{"formula": "Li5Nb6O18", "sg": "P1", "case": "neutral O vacancy", "xc": "r²SCAN", "change in net magnetic moment per vacancy [μ_B]": -2}
{"formula": "YAl7Si16O48", "sg": "P1, no. 1", "xc": "r2SCAN+rVV10", "net magnetic moment μ [μB/atom]": 0.00}
{"formula": "CoFe4(100) slab", "sg": "I4/mmm, no. 139", "xc": "r²SCAN", "E_surf [J/m^2]": 2.70}
{"formula": "Au6Cu5", "sg": "Immm, no. 71", "xc": "r²SCAN", "net magnetic moment μ [μB/atom]": 0.00}
{"formula": "rocksalt titanium(III) nitride", "measured": "volume = 9.51 Å³/atom (diffraction)", "xc": "GGA-PBEsol", "volume [Å^3/atom]": 9.3}
{"formula": "Ta11CaN12", "sg": "R32, no. 155", "xc": "r²SCAN", "remark": "the magnetic order is undecided", "net magnetic moment μ [μB/atom]": 0.11}
{"formula": "PbAs2O6(0001) slab", "sg": "P-31m, no. 162", "xc": "r2SCAN+rVV10", "electron affinity (semilocal DFT) [eV]": 2.31, "ionisation potential from a semi-local functional [eV]": 5.30}
{"formula": "NbCuO3", "sg": "C2/m, no. 12", "xc": "r²SCAN", "ΔH_f [eV atom⁻¹]": -2.14}
{"formula": "Cs2GaF5", "sg": "Pnma", "xc": "r2SCAN+rVV10", "shear modulus [GPa]": 21, "elastic modulus [GPa]": 53}
{"formula": "RuTcV2(331) slab", "sg": "Fm-3m, no. 225", "xc": "r²SCAN", "work function Φ [eV]": 4.30}
{"formula": "Nb48BeSi15", "sg": "P1", "xc": "r²SCAN", "ΔH_f [eV atom⁻¹]": -0.45}
{"formula": "SrLa7Y24O48", "sg": "P-1", "xc": "HSE", "remark": "the magnetic order is undecided", "max. atomic moment [μ_B]": 0.38, "magnetization [T]": 0.01}